Calculated properties

orthorhombic Sr₃LaBi₂ in Immm, #71
functional: r2SCAN meta-GGA
mean La–neighbor distance (5 nearest neighbors): 3.492 Å

trigonal TaNb₂C₃ in P-3m1, #164
functional: GGA-PBE
formation energy per atom: -0.66 eV per atom

CsCl-type LiAg in Pm-3m, +1% biaxial strain in the (110) plane
functional: PET-OMat-S (machine-learned potential)
remark: without LO-TO splitting
highest optical phonon frequency at Γ: 310 cm-1

hexagonal SiC in P-6m2, #187
functional: PET-MAD-S 1.6 (machine-learned potential)
cell volume per atom: 10.8 Å^3/atom
lab value: SiC (R3m): volume 10.33 Å³/atom (diffraction)

trigonal BeCdSSe in P3m1, #156, (0001) biaxial strain, ε = -1.5%
functional: GLLB-SC
computed E_gap: 1.92 eV

trigonal HfZrCO in P3m1, #156
functional: GGA-PBEsol
remark: without LO-TO splitting
highest optical phonon frequency at Γ: 638 cm-1

tetragonal IrRhAl₂ in P4/mmm, #123
functional: r2SCAN meta-GGA
cell volume per atom: 13.3 Å^3/atom

cubic TiPdGe in F-43m, #216
functional: rSCAN
mh* (harmonic average over directions): 0.785 m₀
modulus of rigidity (Hill average): 55.67 GPa
aggregate Young's modulus Y (VRH): 148.5 GPa
elastic constant C11: 192.8 GPa
elastic constant C12: 127.5 GPa

Nb₂AlC MAX phase, ε = +3.6% along [0001], all other strain components zero
functional: GGA-PBEsol
ρ(300 K): 18.1 μΩ·cm
lab value: unstrained Nb2AlC (P63/mmc): resistivity 29.4 μΩ cm (ceramic)

galena (PbS) in Fm-3m, #225, (001) in-plane biaxial strain of +3%, no out-of-plane cell relaxation
functional: r2SCAN meta-GGA
average distance from each atom to its closest neighbor: 2.987 Å
shortest Pb–X distance (X in the first shell): 2.987 Å
largest Pb–ligand distance in the first coordination shell: 3.077 Å

hexagonal close-packed Y, (11-20) biaxial strain, ε = +1.5%
functional: GGA-PBEsol
cell volume per atom: 32.0 Å^3/atom
lab value: unstrained Y (P63/mmc): volume 33.18 Å³/atom (diffraction)

B1 ZnO, under 6 GPa
functional: GGA-PBEsol
lattice parameter a: 4.232 Å
mass per unit volume: 7.133 g/cc
average distance from each atom to its closest neighbor: 2.116 Å
shortest O–X distance (X in the first shell): 2.116 Å
largest O–ligand distance in the first coordination shell: 2.116 Å
dilatation ΔV/V: -2.948 %
lab value: ZnO (Fm-3m) at ambient pressure: a = 4.28 Å (powder, energy-dispersive synchrotron X-ray diffraction); ZnO (rock salt, Fm-3m) at ambient pressure: density 6.91 g/cm³